Q: What does HSE06 give for SrCuScTe3 [Cmcm, #63]?
A: The calculated least direct gap is 1.21 eV.

Task: estimate the r2SCAN result for Cs2ZnO2 [C2/m, #12].
Answer: calculated least direct gap 2.20 eV

Task: estimate the r2SCAN result for LiPbP3O9 [P-1, #2].
Answer: calculated least direct gap 5.49 eV

Task: estimate the HSE06 result for CaMg2N2 [P-3m1].
Answer: calculated least direct gap 3.26 eV
In experiments on it, the band gap is 3.2 eV (trigonal P-3m1, powder, 300 K, diffuse reflectance).

Q: What does PBE0 give for Bi2Si6O15 [P63/m, #176]?
A: The calculated least direct gap is 7.07 eV and the density is 4.16 g/cm³.

Task: estimate the HSE06 result for TlBiO2(NO3)2 [P-1].
Answer: calculated least direct gap 2.93 eV

Q: What does HSE06 give for InGaS3 [P-1, #2]?
A: The calculated least direct gap is 3.07 eV.
In experiments on InGaS3 (P61), the band gap is 2.73 eV (imaging spectroscopic ellipsometry).

Task: estimate the HSE06 result for Cs4S5 [Cm, #8].
Answer: calculated least direct gap 2.63 eV

Task: estimate the HSE06+D3 result for zirconium dichloride (ZrCl2) [R-3m, #166].
Answer: calculated least direct gap 2.10 eV, density 4.40 g/cm³ and energy above competing phases -110 meV/atom

Q: What does r2SCAN give for TmAlO3 perovskite (remark: 4f levels left out)?
A: The calculated least direct gap is 6.91 eV.

Q: What does HSE06 give for BiCuTe2 [P3m1, #156]?
A: The calculated least direct gap is 1.04 eV.

Task: estimate the HSE06 result for Tl2Ti2O7 [Fd-3m].
Answer: calculated least direct gap 0.95 eV